First-principles data

compound  symmetry  case  theory  result  experiment
Sr4PtAu3As4  P63/mmc  -  MACE-MPA-0 (machine-learned potential)  bulk modulus 60 GPa  -
gallium(III) phosphide (110) surface  -  9.6 Å film  DFT (LDA)  ionization energy 5.4 eV  ionisation energy = 6.01 eV ((110) face)